trigonal TiS2 in P-3m1 by LDA => mean atomic volume 17.3 A^3/atom; vs expt.: volume 19.14 Å³/atom (diffraction)